First-principles data

thiospinel V₂CuS₄ was studied in r2SCAN+D4, where its m_spin(Cu) equals 0.12 μ_B and its m_spin(V) equals 1.46 μ_B.
brown phase CuNd₂BaO₅ was studied in B3LYP (remark: 4f moments left out), where its m_spin(Cu) equals 0.65 μ_B.
Measurements on Nd2CuO4 (I4/mmm) find an ordered moment of 0.4 μB (single crystal, for Cu, 78 K, neutron diffraction). T′-Nd2CuO4 [I4/mmm] was studied in r2SCAN+U (remark: 4f moments left out), where its m_spin(Cu) equals 0.56 μ_B.
Within PBE, CuCs₂Cl₄ [Pnma] is found to have a m_spin(Cu) of 0.51 μ_B.
Measurements on KCuF3 (I4/mcm) find an ordered moment of 0.49 μB (for Cu, neutron diffraction). perovskite KCuF3 [I4/mcm] was studied in vdW-DF2, where its m_spin(Cu) equals 0.62 μ_B.
Within PBEsol, CuBa₂TeO₆ [C2/m] is found to have a m_spin(Cu) of 0.53 μ_B.
Within HSE06+D3, CuHgSe₂O₆ [P2₁/c] is found to have a m_spin(Cu) of 0.76 μ_B.
In the lab, Ba2Cu3O4Cl2 (I4/mmm) shows an ordered moment of 0.61 μB (for Cu, the larger of two copper sites' nearly equal moments, at 5 K, by neutron diffraction, on a powder). Within optB86b-vdW, Ba2Cu3O4Cl2 [I4/mmm] is found to have a m_spin(Cu) of 0.43 μ_B.
CuBaB₂O₅ [C2] was studied in PBE, where its m_spin(Cu) equals 0.59 μ_B.
Experimentally, CuF2 (P21/c) has an ordered moment of 0.75 μB (for Cu, at 1.9 K, by neutron diffraction, on a powder). Within HSE06, monoclinic CuF₂ is found to have a m_spin(Cu) of 0.82 μ_B.
In the lab, Cu4O3 (I41/amd) shows an ordered moment of 0.46 μB (for Cu, on Cu²⁺, the only magnetic site, by neutron diffraction, on a natural single crystal). paramelaconite (Cu₄O₃) was studied in vdW-DF2, where its m_spin(Cu) equals 0.43 μ_B.
CuCaP₂O₇ [P2₁/c] was studied in r2SCAN+D4, where its m_spin(Cu) equals 0.72 μ_B.